{"compound": "Na2Hg2CaBi2", "space_group": "R-3m", "system": "+1% biaxial strain in the (0001) plane", "method": "r²SCAN", "cell length a [Å]": 5.278, "cell length c [Å]": 26.47, "mass per unit volume [g/cc]": 7.062, "average distance from each atom to its closest neighbor [Å]": 3.208, "minimum first-shell distance around Bi [Å]": 3.125, "longest Bi bond length in the first coordination shell [Å]": 3.659}
{"compound": "Ba2UNiO6", "space_group": "Fm-3m", "method": "GGA-PBEsol", "cell length a [Å]": 8.251, "mass per unit volume [g/cc]": 7.892, "average distance from each atom to its closest neighbor [Å]": 2.225, "experiment": "a = 8.336 Å (experimental value quoted from Galasso)"}
{"compound": "triclinic Cd₂Ga₂Sn₃", "space_group": "P1̄", "system": "P1̄-type order, 50% pairs of dissimilar atoms", "method": "r²SCAN", "cell length a [Å]": 4.145, "b-axis length [Å]": 6.952, "cell length c [Å]": 7.074, "mass per unit volume [g/cc]": 7.024, "average distance from each atom to its closest neighbor [Å]": 2.921}
{"compound": "monoclinic Zr₆C₃N", "space_group": "C2", "method": "r²SCAN", "cell length a [Å]": 5.722, "b-axis length [Å]": 10.00, "cell length c [Å]": 5.720, "mass per unit volume [g/cc]": 6.405, "average distance from each atom to its closest neighbor [Å]": 2.275, "conventional-cell β [°]": 108.9}
{"compound": "LuNi5", "space_group": "P6/mmm", "system": "+2% uniaxial strain along [0001]", "method": "GGA-PBEsol", "cell length a [Å]": 4.737, "cell length c [Å]": 3.974, "mass per unit volume [g/cc]": 10.07, "average distance from each atom to its closest neighbor [Å]": 2.444, "minimum first-shell distance around Lu [Å]": 2.735, "longest Lu bond length in the first coordination shell [Å]": 3.092, "experiment": "unstrained LuNi5 (P6/mmm): a = 4.834, c = 3.969 Å (diffraction)"}
{"compound": "hexagonal Cr₄NiGaC₂", "space_group": "P6̄m2", "system": "-0.75% strain applied along the [112̄0] axis", "method": "r²SCAN", "cell length a [Å]": 2.823, "cell length c [Å]": 12.27, "mass per unit volume [g/cc]": 7.102, "average distance from each atom to its closest neighbor [Å]": 2.100, "minimum first-shell distance around Ni [Å]": 2.530, "longest Ni bond length in the first coordination shell [Å]": 2.823}
{"compound": "trigonal TiNb₃S₈", "space_group": "P3̄m1", "system": "-2% biaxial strain parallel to (0001)", "method": "r2SCAN+D3(BJ)", "cell length a [Å]": 6.609, "cell length c [Å]": 5.896, "mass per unit volume [g/cc]": 4.341, "average distance from each atom to its closest neighbor [Å]": 2.430, "minimum first-shell distance around Ti [Å]": 2.414, "longest Ti bond length in the first coordination shell [Å]": 2.414}
{"compound": "rhombohedral SnSi₈C", "space_group": "R3m", "method": "r²SCAN", "cell length a [Å]": 3.784, "cell length c [Å]": 47.00, "mass per unit volume [g/cc]": 3.038, "average distance from each atom to its closest neighbor [Å]": 2.253, "minimum first-shell distance around Sn [Å]": 2.484, "longest Sn bond length in the first coordination shell [Å]": 2.581}
{"compound": "trigonal Sb₃Ga₃N₅As", "space_group": "P3m1", "system": "+0.5% biaxial strain parallel to (0001)", "method": "r2SCAN+D3(BJ)", "cell length a [Å]": 3.260, "cell length c [Å]": 22.87, "mass per unit volume [g/cc]": 5.675, "average distance from each atom to its closest neighbor [Å]": 2.050, "minimum first-shell distance around Sb [Å]": 2.140, "longest Sb bond length in the first coordination shell [Å]": 2.248}
{"compound": "triclinic ordered In₀.₅Al₀.₂₅Ga₀.₂₅Se", "space_group": "P1", "method": "GGA-PBEsol", "cell length a [Å]": 6.167, "b-axis length [Å]": 6.279, "cell length c [Å]": 6.840, "mass per unit volume [g/cc]": 5.172, "average distance from each atom to its closest neighbor [Å]": 2.568, "minimum first-shell distance around Al [Å]": 2.406}
{"compound": "trigonal PtAl₅", "space_group": "P3̄m1", "method": "GGA-PBEsol", "cell length a [Å]": 2.885, "cell length c [Å]": 13.13, "mass per unit volume [g/cc]": 5.793, "average distance from each atom to its closest neighbor [Å]": 2.713}
{"compound": "tetragonal Cs₂InH₅", "space_group": "P4/mmm", "system": "-1% strain applied along the [110] axis", "method": "HSE", "cell length a [Å]": 6.552, "cell length c [Å]": 4.135, "mass per unit volume [g/cc]": 3.608, "average distance from each atom to its closest neighbor [Å]": 2.238, "minimum first-shell distance around In [Å]": 1.918, "longest In bond length in the first coordination shell [Å]": 2.068}